Computed values

monoclinic LaO4P, geometry optimized with r2SCAN
functional: diffusion Monte Carlo
energy required to separate the solid into free neutral atoms: 6.52 eV per atom

BiCuOSe (P4/nmm)
functional: AM05
single-crystal elastic constant C33: 96.9 GPa
single-crystal elastic constant C44: 31.3 GPa
single-crystal elastic constant C66: 44.9 GPa

orthorhombic S4Tm2Zn (Pnma)
functional: RPBE
enthalpy of formation: -1.66 eV per atom

TiRh (P4/mmm)
functional: optB88-vdW
enthalpy of formation: -0.76 eV per atom
observed: TiRh (phase not stated): formation enthalpy -143 kJ/mol, or -0.741 eV/atom (calorimetry at 1400 K, high-temperature mixing calorimetry)

hexagonal perovskite Ba5O15Ta4
functional: r2SCAN+rVV10, corrected for spin-orbit coupling
enthalpy of formation: -3.38 eV per atom

orthorhombic Eu3In2P4 (Pnnm)
functional: PBE
unit-cell edge length a: 6.569 Å
length of lattice vector b: 15.977 Å
lattice parameter c: 4.304 Å
observed: a = 6.699, b = 16.097, c = 4.271 Å (90 K, diffraction, on the paper's own axes)

orthorhombic Se5SnSr2 (P2_12_12), geometry from r2SCAN plus rVV10 nonlocal correlation
functional: PBE0
computed smallest direct gap: 2.45 eV

orthorhombic PrPt (Pnma)
functional: r2SCAN+D4
V/N: 24.4 Å3/atom

rock-salt BaS (Fm-3m)
functional: r2SCAN
single-crystal elastic constant C33: 98.5 GPa
single-crystal elastic constant C44: 19.1 GPa
single-crystal elastic constant C66: 19.1 GPa

half-Heusler NiSnTi
functional: PBEsol
isotropic shear modulus: 74.5 GPa
effective isotropic Young modulus Y: 190 GPa
isotropic Poisson ratio ν: 0.273
single-crystal elastic constant C11: 246 GPa
single-crystal elastic constant C12: 85.6 GPa
single-crystal elastic constant C13: 85.6 GPa
observed: shear modulus 67.5 GPa (half-Heusler, isotropic polycrystal, printed as c44, RUS), Young's modulus 171.6 GPa, Poisson's ratio 0.271 (half-Heusler, polycrystal, hot-pressed)

monoclinic CaO5SiTi (C2/c)
functional: r2SCAN+rVV10
energy required to separate the solid into free neutral atoms: 6.65 eV per atom

ZrGeTe4 (Cmc21)
functional: r2SCAN
enthalpy of formation: -0.60 eV per atom

alpha-IrNa2O3
functional: rVV10
unit-cell edge length a: 5.549 Å
length of lattice vector b: 9.576 Å
lattice parameter c: 5.598 Å
β: 109.65 °
observed: a = 5.43, b = 9.4, c = 5.61 Å (single crystal, single-crystal XRD, on the paper's own axes)

face-centered cubic Ir
functional: BEEF-vdW
unit-cell edge length a: 3.883 Å
observed: a = 3.839 Å (293 K)

magnesite (CMgO3)
functional: r2SCAN, Reuss's bound, as under hydrostatic pressure
bulk modulus B_0: 116 GPa
observed: bulk modulus 100 GPa

rhombohedral GeO4Zn2 (R-3), geometry optimized with r2SCAN
functional: LC-ωPBE
computed smallest direct gap: 9.56 eV
observed: band gap 4.6 eV (willemite)

rutile IrO2
functional: SCAN
V/N: 10.6 Å3/atom
observed: volume 10.68 Å³/atom (diffraction)

monoclinic Ni3Sn4 (C2/m)
functional: r2SCAN0
unit-cell edge length a: 12.086 Å
length of lattice vector b: 3.985 Å
lattice parameter c: 5.185 Å
β: 105.09 °
observed: a = 12.214, b = 4.06, c = 5.219 Å (diffraction, on the paper's own axes)

orthorhombic CaMn2O4 (Pbcm)
functional: rVV10
spin contribution to the Mn magnetic moment: 3.01 Bohr magnetons
observed: ordered moment 3.6 μB (orthorhombic, for Mn, 4.2 K)

LiGdF4 (I41/a)
functional: HSE06+D3
single-crystal elastic constant C33: 164 GPa
single-crystal elastic constant C44: 39.4 GPa
single-crystal elastic constant C66: 26.6 GPa

orthorhombic Ag8S6Si (Pna2_1)
functional: SCAN
remark: it relaxed far from the starting structure
enthalpy of formation: -0.28 eV per atom

FeSi-type ReSi
functional: PBE+D3
enthalpy of formation: -0.38 eV per atom
observed: formation enthalpy -52.7 kJ/mol (298 K)

topaz-OH (Al2H2O6Si) (Pnma)
functional: SCAN
unit-cell edge length a: 8.939 Å
length of lattice vector b: 8.508 Å
lattice parameter c: 4.658 Å

CdCl2-type NiI2 (R-3m)
functional: PBE
V/N: 32.6 Å3/atom